First-principles data

[rVV10] tin selenide (SnSe) in Fmm2, No. 42, under 3 GPa pressure: volume = 27.6 Å³ per atom; vs experimental value: SnSe (Fm-3m) at ambient pressure: volume = 27.27 Å³/atom (diffraction)
[r²SCAN] B2Ni2Ti in I4/mmm, No. 139: volume = 9.4 Å³ per atom
[WC] ordered MoSi0.5Ge1.5 in Amm2, No. 38: volume = 14.5 Å³ per atom
[optB86b-vdW] AsNi5Si in P4/mmm, No. 123: volume = 11.8 Å³ per atom